DFT results

r2SCAN+rVV10 run on PbICl (Pnma) finished: volume = 30 Å³ per atom
vdW-DF3-opt2 run on SbTe2 (P-3m1) finished: volume = 32 Å³ per atom
r2SCAN+D4 run on CeThO4 (P4/mmm) finished: volume = 14 Å³ per atom
r2SCAN run on CuBe3 (I4/mmm) finished: volume = 9 Å³ per atom
PBEsol run on Cu3Tl2Ga10 (I4/mmm) finished: volume = 18 Å³ per atom
r2SCAN run on RbBr3 (I4/mcm) finished: volume = 38 Å³ per atom
r2SCAN+rVV10 run on CsCoTi2O6 (C2/m) finished: volume = 14 Å³ per atom
r2SCAN run on KWB3O8 (P1) finished: volume = 14 Å³ per atom
r2SCAN run on Mg2Hg2Al (I4mm) finished: volume = 20 Å³ per atom
r2SCAN run on PbNb5Se8 (C2/m) finished: volume = 21 Å³ per atom
r2SCAN run on NaCu2VS4 (P-42m) finished: volume = 25 Å³ per atom
r2SCAN+rVV10 run on SnS2 (R-3m) finished: volume = 23 Å³ per atom
r2SCAN+rVV10 run on PbV2O6 (Cm) finished: volume = 13 Å³ per atom
r2SCAN+rVV10 run on TeO2 (P41212) finished: volume = 17 Å³ per atom [expt.: volume 14.66 Å³/atom (diffraction)]
r2SCAN run on Na2CdZnF6 (R3) finished: volume = 13 Å³ per atom
r2SCAN+rVV10 run on LuPtZn (Pnma) finished: volume = 18 Å³ per atom
r2SCAN run on NaRhSn2 (Cmcm) finished: volume = 22 Å³ per atom
r2SCAN run on Ba2LaNbO6 (C2/m) finished: volume = 16 Å³ per atom [expt.: volume 15.61 Å³/atom (300 K, diffraction)]
r2SCAN+rVV10 run on AlSnO3 (P-31m) finished: volume = 14 Å³ per atom
rev-vdW-DF2 run on AsTeCl (C2/m) finished: volume = 27 Å³ per atom
r2SCAN+rVV10 run on TaNb5Te4 (P4mm) finished: volume = 23 Å³ per atom
r2SCAN run on ScTa2O2N3 (Cmcm) finished: volume = 13 Å³ per atom
r2SCAN run on LiPd (Cmmm) finished: volume = 14 Å³ per atom [expt.: LiPd (P-6m2): volume 13.76 Å³/atom (diffraction)]
r2SCAN+rVV10 run on In3GaSb2Se4 (R3m) finished: volume = 30 Å³ per atom